{"compound": "ordered Mg0.125Cd0.875O", "space_group": "P3m1", "method": "r2SCAN", "ECS flatness": 1, "surface energy weighted by Wulff facet area fractions [J m-2]": 1.03}
{"compound": "ZrGa24Si7C8N24", "space_group": "Cm", "method": "r2SCANh", "theoretical E_gap [eV]": 3.54}
{"compound": "SnZnRb2Se4", "space_group": "I-4", "method": "HSE06", "theoretical E_gap [eV]": 2.30}
{"compound": "norsethite BaMgC2O6", "space_group": "R-3c", "method": "an estimate of Ce³⁺'s light (r2SCAN+U ΔSCF and a learned potential's force constants, scaled to measurement)", "estimated photon energy of 5d → 4f emission from trivalent cerium [eV]": 3.57}
{"compound": "(3-2-12) RhNb8 surface", "space_group": "R-3", "method": "r2SCAN", "E_surf [J m-2]": 2.59}
{"compound": "Zr3Ca5F22", "space_group": "P2_12_12", "method": "HSE06", "theoretical min. direct gap [eV]": 7.78}
{"compound": "Ta2Ni3Ga", "space_group": "P63/mmc", "method": "r2SCAN+rVV10", "compression modulus [GPa]": 224}
{"compound": "(11-22) Na2SO3 surface", "space_group": "P-3", "method": "r2SCAN", "remark": "perhaps lowered by a distortion", "E_surf [J m-2]": 0.46}
{"compound": "Y3Ir3Al", "space_group": "Cmcm", "method": "r2SCAN", "compression modulus [GPa]": 125}
{"compound": "Zr5C3Bi2", "space_group": "R-3m", "method": "r2SCAN", "elastic shear modulus [GPa]": 72, "modulus of elasticity in tension [GPa]": 184}
{"compound": "AcN", "space_group": "P6_3mc", "method": "r2SCAN+rVV10", "compression modulus [GPa]": 81}
{"compound": "Hf30Sc6N24F", "space_group": "P1", "system": "non-spin-polarized", "method": "r2SCAN", "theoretical density [g cm⁻³]": 11.91, "energy of cohesion [eV/atom]": 7.05, "DOS at EF [per eV per atom]": 0.37}
{"compound": "(100) Cu2Sr4O7 surface", "space_group": "P2_1/c", "method": "r2SCAN", "ionization potential (IP) [eV]": 3.52}
{"compound": "Ba2SrWO6", "space_group": "C2/m", "method": "HSE06", "theoretical min. direct gap [eV]": 4.46}
{"compound": "Al2Mn", "space_group": "Immm", "method": "r2SCAN with the RPA's correction", "average E_f of a set of vacancies after RPA correction [eV]": 1.73}
{"compound": "Zr8N8H", "space_group": "F-43m", "system": "non-spin-polarized", "method": "r2SCAN", "theoretical density [g cm⁻³]": 7.15, "energy of cohesion [eV/atom]": 6.80, "DOS at EF [per eV per atom]": 0.339}
{"compound": "3C-SiC", "space_group": "F-43m", "system": "B on Si's site", "method": "derived from HSE06 and from a hydrogen-like model (on r2SCAN's band mass)", "energy separation between the dopant's acceptor level and the closer band edge [eV]": 0.18}
{"compound": "Bi2OSe2", "space_group": "P4/nmm", "system": "Ga_Bi center", "method": "r2SCAN+rVV10, against HSE06's band edges", "acceptor ionisation energy (EA − EV) [eV]": 0.85, "energy separation between the deepest defect level and the nearest band edge [eV]": 0.25}
{"compound": "Sr2CaWO6", "space_group": "P21/c", "method": "HSE06", "theoretical min. direct gap [eV]": 4.72, "lab value": "band gap = 3.51 eV (double perovskite, powder, optical gap quoted from earlier work)"}
{"compound": "Nb2Ti", "space_group": "C2/m", "system": "isolated Ag impurity", "method": "r2SCAN", "silver heat of solution [eV]": 0.12, "solution enthalpy ΔH_sol of Ag at the solid solubility limit [eV]": 0.25, "volume change per Ag solute atom [Å^3]": -2.3}
{"compound": "LiPd2Tl", "space_group": "I4/mmm", "method": "r2SCAN", "compression modulus [GPa]": 106}
{"compound": "olivine-type MnCaGeO4", "method": "r2SCAN+U", "average volume per atom [Å^3/atom]": 13.5}
{"compound": "Zr3C2N", "space_group": "P-3m1", "method": "LDA", "theoretical density [g cm⁻³]": 7.06, "energy above the convex hull of competing phases [meV atom⁻¹]": 8, "DOS at EF [per eV per atom]": 0.18}
{"compound": "(01-18) ordered Zr0.75Ti0.25N surface", "space_group": "R-3m", "method": "RPBE", "remark": "on (01−18), O next to Zr, H to N", "RPBE energy of H2O fragments coadsorbed on neighboring sites [eV]": -0.66}